According to PET-OMAD-S (machine-learned potential), purple plague (Al2Au) (space group Fm-3m) has a volume of 18.0 Å³ per atom. Measurements on Al2Au (Fm-3m) find a volume of 18.00 Å³/atom (diffraction). At the r²SCAN+D3(BJ)-ATM level, K2TaNbO6 (space group Fm-3m) shows a volume of 12.7 Å³ per atom. At the GGA-PBEsol level, Fe2CoNi2 (space group R-3m) (biaxially strained by +1.5% in the (0001) plane, cell otherwise fixed) shows a density of states within about 0.2 eV of the Fermi level of 1.113 states/eV per atom, a spin polarisation near the Fermi level of -64.37 %, a largest spin moment on one atom of 2.454 μB, an energy relative to the unstrained cell of 7.186 meV/atom and a mean in-plane stress, positive in tension of 7.221 GPa. At the RPBE+SOC level, MoP (molybdenum phosphide) (space group P-6m2) (uniaxial strain ∥ [0001]: -1.6%) shows a density of states within about 0.2 eV of the Fermi level of 0.401 states/eV per atom and a mean Fermi velocity of 6.042 10⁵ m/s. According to GGA-PBEsol, Ag3Cu3Sn2 (space group Pm) (+1.5% (001) biaxial strain) has a volume of 16.3 Å³ per atom. According to DFT-LDA, NiPS3 (space group C2/m) (+6.75% shear strain between [100] and [010]) has a net magnetic moment of 0.00 μB per atom. At the DFT-LDA level, VPtTe4 (space group P2/m) (-3% (001) biaxial strain) shows a computed band gap of 0.00 eV. According to r²SCAN, In3GaSe4 (space group I-42m) has a lowest optical phonon at the zone centre (negative if imaginary) of -42.33 cm⁻¹. At the GGA-PBEsol level, Al4TeSeO2 (space group Fmm2) shows a formation energy of -0.92 eV per atom. At the GGA-PBEsol level, YInAlN3 (space group P2_1) shows a mean electron effective mass of 0.37 electron masses. According to PBE0@PBE, Cd3Ga2SnO8 (space group Cm) has a computed smallest direct gap of 2.549 eV. At the PET-OMat-S (machine-learned potential) level, Zn3As2 (space group Pn-3m) shows a volume of 21.2 Å³ per atom. In experiments on it, the volume is 19.61 Å³/atom (diffraction). According to GGA-PBE, TiSi (titanium monosilicide) (space group Cmmm) (+1.5% (001) biaxial strain) has a volume of 14.8 Å³ per atom. According to SevenNet-l3i5 (machine-learned potential), Ba2TiNbO6 (space group P4/mmm) has a lowest optical phonon at the zone centre (negative if imaginary) of -85.47 cm⁻¹. At the GGA-PBE level, CsKClI (space group R3m) (+1.12% shear strain between [1-100] and [0001]) shows a computed smallest direct gap of 3.790 eV. At the PET-OMat-S (machine-learned potential) level, In5GaN6 (space group P3m1) ([11-20] axis strained by -3%, remaining dimensions unchanged) shows an energy relative to the unstrained cell of 9.143 meV/atom and a uniaxial stress, positive in tension of -6.495 GPa.